crystal, symmetry, case, functional, remark, volume per atom [Å³ per atom], measured
ZrBaO3, I4/mcm, uniaxial strain ε = -1% along [001], rigid-ion Morse (force field), doubtful, 14.7, unstrained ZrBaO3 (Pm-3m): volume 14.73 Å³/atom (diffraction)
ordered GaTe0.5Se0.5, R3m, -, r2SCAN+rVV10, -, 27.5, -
NiPtSi, I-4m2, -, r2SCAN, -, 13.8, -
theta-CuAl2, I4/mcm, +1% equibiaxial strain in (001), EAM (force field), -, 14.9, unstrained CuAl2 (I4/mcm): volume 14.96 Å³/atom (diffraction)
In3Te4, R-3m, +2.4% equibiaxial strain in (0001), PBE+D3(BJ), -, 30.8, -
B3 HfN, -, +2.4% equibiaxial strain in (001), PET-MAD-S 1.6 (machine-learned potential), -, 15.0, unstrained HfN (Fm-3m): volume 11.53 Å³/atom (diffraction)
SnGe2O6, C2, "P1 site ordering, fraction of unlike pairs = 33%", rigid-ion Morse (force field), -, 17.7, -
A15 AlNb3, Pm-3n, -3% equibiaxial strain in (001), CHGNet 0.3.0 (machine-learned potential), -, 17.2, -
ordered Mg0.125Zn0.875O, P3m1, -3% equibiaxial strain in (0001), PBEsol, -, 11.5, -
ZnCd3Te2Se2, Cmm2, +0.5% equibiaxial strain in (010), PET-OMat-S (machine-learned potential), -, 31.5, -
Ba2TiSnO6, Amm2, -, rigid-ion Morse (force field), doubtful, 13.4, -
SnO, Pmn21, -2% uniaxial strain along [001], PET-OMAD-S+D3(BJ) (machine-learned potential), doubtful: it relaxed to a cell whose proportions differ from the given one's by over 8%, 16.3, unstrained SnO (P4/nmm): volume 17.46 Å³/atom (diffraction)